According to r2SCAN meta-GGA, Cs4Te3SeS2 (Pm) has an ε_elec from r2SCAN of 5.54.

According to r2SCAN meta-GGA, Ba16GeO17 (P21/m) has an ε_elec from r2SCAN of 4.10.

At the r2SCAN meta-GGA level, RhAlO3 (R3m) shows an ε_elec from r2SCAN of 5.70.

According to r2SCAN meta-GGA, Si3F10 (P1) has an ε_elec from r2SCAN of 1.77.

According to r2SCAN meta-GGA, Sr3BaCs4As4O12 (P3) has an ε_elec from r2SCAN of 3.16.

According to r2SCAN meta-GGA, BeTe (P6_3mc) has an ε_elec from r2SCAN of 6.88. In the lab, BeTe (F-43m) shows an electronic permittivity of 6.9.

At the r2SCAN meta-GGA level, SeO2 (P6_3/m) shows an ε_elec from r2SCAN of 3.46.

At the r2SCAN meta-GGA level, Li2CaNb4O8 (P2/m) shows an ε_elec from r2SCAN of 8.27.